Simulation summary

Q: What does PBEsol give for Co₂Pd₂Fe (I4mm)?
A: The density is 10.37 g cm⁻³, the mean nearest-neighbour distance is 2.501 Å, the cell parameter a is 2.637 Å, the c-axis lattice parameter is 17.79 Å and the average distance from the Fe site to its 12 nearest neighbors is 2.580 Å.

Q: What does rVV10 give for MnGa₂S₄ (P-3m1) (remark: not the ground state)?
A: The density is 3.600 g cm⁻³, the mean nearest-neighbour distance is 2.323 Å, the cell parameter a is 3.740 Å, the c-axis lattice parameter is 12.28 Å and the average distance from the Mn site to its 6 nearest neighbors is 2.544 Å.
Measurements on MnGa2S4 (α, C2/c) find a density of 3.6 g/cm³ (X-ray density).

Task: estimate the r2SCAN result for Mg₂Y₃Sn (P-3m1).
Answer: density 4.497 g cm⁻³, mean nearest-neighbour distance 3.186 Å, cell parameter a 5.320 Å, c-axis lattice parameter 6.540 Å and average distance from the Sn site to its 8 nearest neighbors 3.248 Å

Task: estimate the r2SCAN+rVV10 result for GeBi₂Sb₂Se₇ (P3m1).
Answer: density 6.578 g cm⁻³, mean nearest-neighbour distance 2.836 Å, cell parameter a 4.067 Å, c-axis lattice parameter 22.68 Å and mean first-shell distance at the Se site 2.908 Å

Q: What does PBEsol give for MgHgBeS₃ (P3m1)?
A: The density is 4.462 g cm⁻³, the mean nearest-neighbour distance is 2.293 Å, the cell parameter a is 3.823 Å, the c-axis lattice parameter is 19.42 Å and the average distance from the Be site to its 4 nearest neighbors is 2.233 Å.

Q: What does HSE06 give for CsAsCl₆ (F-43m)?
A: The density is 2.389 g cm⁻³, the mean nearest-neighbour distance is 2.440 Å, the cell parameter a is 10.54 Å and the average distance from the As site to its 6 nearest neighbors is 2.254 Å.

Task: estimate the r2SCAN result for BaMoWO₆ (P-31c).
Answer: density 6.112 g cm⁻³, mean nearest-neighbour distance 2.033 Å, cell parameter a 5.367 Å and c-axis lattice parameter 11.18 Å

Task: estimate the r2SCAN+rVV10 result for Sn₄WSe₁₀ (R3m).
Answer: density 6.571 g cm⁻³, mean nearest-neighbour distance 2.707 Å, cell parameter a 3.670 Å, c-axis lattice parameter 94.17 Å and average distance from the Sn site to its 6 nearest neighbors 2.728 Å

Task: estimate the r2SCAN result for Heusler NbCo₂Al.
Answer: density 7.567 g cm⁻³, mean nearest-neighbour distance 2.568 Å, cell parameter a 5.932 Å and average distance from the Co site to its 8 nearest neighbors 2.568 Å
Measurements on it find a = 5.935 Å.

Task: estimate the r2SCAN result for NaCuIn₂Se₂Te₂ (C2).
Answer: density 4.990 g cm⁻³, mean nearest-neighbour distance 2.583 Å, cell parameter a 8.693 Å, cell parameter along the b axis 12.27 Å, c-axis lattice parameter 6.195 Å and β (conventional cell) 132.7 deg

Task: estimate the PBEsol result for RuNi₂Pt₂Pd (I4mm).
Answer: density 15.00 g cm⁻³, mean nearest-neighbour distance 2.591 Å, cell parameter a 3.762 Å and c-axis lattice parameter 22.37 Å

Q: What does HSE06 give for Ca₄BiTe₂Br (P2)?
A: The density is 4.501 g cm⁻³, the mean nearest-neighbour distance is 3.137 Å, the cell parameter a is 7.816 Å, the cell parameter along the b axis is 9.019 Å, the c-axis lattice parameter is 7.831 Å and the β (conventional cell) is 109.7 deg.

Task: estimate the r2SCAN result for TiTaO₄ (I-4m2).
Answer: density 6.455 g cm⁻³, mean nearest-neighbour distance 1.992 Å, cell parameter a 3.910 Å, c-axis lattice parameter 9.851 Å and average distance from the Ta site to its 6 nearest neighbors 1.990 Å

Q: What does r2SCAN give for MnCdGe₂As₄ (I-4)?
A: The density is 5.189 g cm⁻³, the mean nearest-neighbour distance is 2.481 Å, the cell parameter a is 5.912 Å, the c-axis lattice parameter is 11.21 Å and the average distance from the Mn site to its 4 nearest neighbors is 2.542 Å.

Q: What does r2SCAN give for Y₅Pb₂O₁₂ (C2/m)?
A: The density is 6.452 g cm⁻³, the mean nearest-neighbour distance is 2.208 Å, the cell parameter a is 12.58 Å, the cell parameter along the b axis is 6.115 Å, the c-axis lattice parameter is 7.386 Å and the β (conventional cell) is 107.8 deg.

Task: estimate the HSE06+D3 result for COSe (R3m).
Answer: density 2.312 g cm⁻³, mean nearest-neighbour distance 1.340 Å, cell parameter a 6.642 Å, c-axis lattice parameter 6.032 Å and mean first-shell distance at the Se site 1.702 Å